Calculations on Cs5Rb3Ca4Cl16 [P4mm] with r2SCAN+rVV10 yield an average volume per atom of 34.0 Å³/atom.
Calculations on intermetallic Hf₂Pd₂Sn [P4/mbm] with DFT (r2SCAN) yield an occupied Pd d-band center of -4.26 eV.
With DFT (r2SCAN), we obtain for uranium copper arsenide (UCuAs₂) [P4/nmm] (remark: the crystal is unstable) an energy released on reaction with ice of 1.34 eV per molecule.
With r2SCAN+D4, we obtain for bismuth bromide (BiBr₃) [C2/m] an average volume per atom of 36.2 Å³/atom. In experiments on BiBr3 (C2/m), the volume is 36.37 Å³/atom (diffraction).